PBEsol predicts that Cd3HgSSe3 (Pm) has a formation energy per atom of -0.48 eV per atom.
DD-r²SCANH predicts that monoclinic K2CaZnSTe2 (No. 8) has a calculated minimum direct band gap of 3.759 eV.
HISS gives monoclinic Ag2SnSTeSe (No. 9) a directional harmonic mean hole mass ⟨1/m_h*⟩⁻¹ of 1.126 m_e and a formation energy referenced to the Cmc21 phases of Ag2SnSSe2 and Ag2SnSTe2 of 2.139 meV per atom.
LDA predicts that orthorhombic BaSr2S3 (No. 71) has a formation energy per atom of -2.28 eV per atom.
optPBE-vdW predicts that trigonal GeSb4Se7 (No. 164) (shear strain of +4.5% between the [1-100] and [0001] directions) has a calculated E_gap of 0.15 eV.
HSE12s predicts that orthorhombic VCrB2 (No. 38) (pressurized to 2.5 GPa) has a calculated E_gap of 0.00 eV.
PET-OMat-S+D3(BJ) (machine-learned potential) gives monoclinic Au3NbSeS2Te (No. 8) a formation energy per atom of -0.25 eV per atom.
LDA gives triclinic MgCd2S2Se (No. 1) a cell volume per atom of 19.3 Å³/atom.
HSE06 gives monoclinic RbTaSI2Cl2 (No. 5) a calculated E_gap of 2.54 eV.
r2SCAN predicts that cubic InN (No. 216) ((001) plane strained biaxially by -1.2%) has a cell volume per atom of 15.5 Å³/atom. Experiment gives unstrained InN (P63mc) a volume of 15.39 Å³/atom (diffraction).
DD-PBE0+SOC predicts that tetragonal B2Al3As5 (No. 119) has a calculated E_gap of 1.08 eV.
mBEEF predicts that Ti3Ir2Pt (P4/mmm) (+1.2% biaxial strain in the (001) plane) has a cell volume per atom of 14.9 Å³/atom.
MACE-MPA-0 (machine-learned potential) predicts that rhombohedral MgBiO3 (No. 148) (+2% biaxial strain parallel to (10-10), zero out-of-plane strain) (remark: without LO-TO splitting) has a highest optical phonon frequency at Γ of 488 cm-1.
r²SCAN+D3(BJ) gives tetragonal Cs2GeF2Cl4 (No. 139) (pressurized to 2 GPa) a cell volume per atom of 24.7 Å³/atom.
PBEsol predicts that ZnTiIrGa (F-43m) (remark: doubtful) has a ⟨ε_∞⟩ of 29.64 and a polarization-averaged long-wavelength refractive index of 5.444.
PBEsol predicts that hexagonal CuInBi (No. 186) has a DOS within ~0.2 eV of E_F of 0.457 states/eV per atom.